Computed values

Ge1 N2 Zn1 in No. 166, constrained to the ZnSiN2 lattice
functional: MGGAC
calculated energy band gap: 2.4 eV
lab value: unstrained Ge1 N2 Zn1 (beta-NaFeO2-type orthorhombic, Pna21): band gap = 3.4 eV (powder, UV-vis diffuse reflectance)

Se1 Sr3 Te2 in No. 164
functional: PBEsol+D3(BJ)
remark: doubtful: it includes the strain energy of another functional's geometry
E_f: -1.8 eV per atom

AgInSe2 in R-3m, +1.5% biaxial strain in the (11-20) plane
functional: GGA-PBEsol
cell volume per atom: 22 Å^3/atom
lab value: unstrained AgInSe2 (I-42d): volume = 27.00 Å³/atom (diffraction)

Ag1 In1 Mg1 Sn1 in No. 156
functional: LDA
E_f: 0.0 eV per atom

antiferroelectric KCN, applied [001]–[100] shear of +4.5%
functional: GGA-PBEsol
static dielectric constant ε0: 5
lab value: unstrained KCN (Fm-3m): static permittivity = 6.15 (298 K, at 2 MHz)

Mg3Zn2S3Se2 in R3m, at 3 GPa
functional: r²SCAN
calculated energy band gap: 2.8 eV

Co1 Ni1 Pt2 in No. 10, (001) plane strained biaxially by +2.4%
functional: HSE
density of electronic states g(E) within roughly 0.2 eV on either side of the Fermi level: 0.314 states/eV per atom
spin polarisation in the vicinity of the Fermi level: -8.29 %
largest local spin magnetic moment μ_spin: 2.292 μB
E(ε) − E(0): 19.77 meV per atom
average in-plane stress (tensile positive): 8.945 GPa

F6 K2 Sn1 in No. 162
functional: r2SCAN+D3(BJ)-ATM
static dielectric constant ε0: 5

H6 Ir1 Rb1 Sr1 in No. 216
functional: GGA-PBEsol
static dielectric constant ε0: 9

CdYAl in P63/mmc
functional: MACE-MPA-0 (machine-learned potential)
C44: 43.96 GPa
VRH Poisson's ratio: 0.186
longitudinal wave speed cL in a polycrystal: 4.573 km s⁻¹
aggregate shear-wave velocity VS: 2.840 km s⁻¹
ΘD (elastic): 328.1 K

3R-MoS2, under uniaxial strain of +1% in the [1-100] direction
functional: GFN1-xTB (tight binding)
remark: doubtful: it relaxed to a cell whose proportions differ from the given one's by over 8%
E(ε) − E(0): 0.734 meV per atom
applied uniaxial stress (σ > 0 for tension): 1.316 GPa

xenotime-type GdAsO4
functional: PBE0
calculated energy band gap: 6.8 eV

Cd1 P1 Sb1 in No. 5, under uniaxial strain of +1% in the [100] direction
functional: r²SCAN
min. optical phonon freq. at Γ (imag. as negative): 49.24 1/cm

WMn2Si in Fm-3m
functional: LDA
calculated energy band gap: 0.0 eV

Ga1 Pd4 in No. 65, constrained to the Pd4Si lattice
functional: r²SCAN
remark: without LO-TO splitting
highest phonon wavenumber at q = 0 (without LO–TO splitting): 265 1/cm

Ba3 Mn2 S6 in No. 139
functional: optPBE-vdW
density of electronic states g(E) within roughly 0.4 eV on either side of the Fermi level: 0.332 states/eV per atom
spin polarisation in the vicinity of the Fermi level: 75.13 %
largest local spin magnetic moment μ_spin: 3.578 μB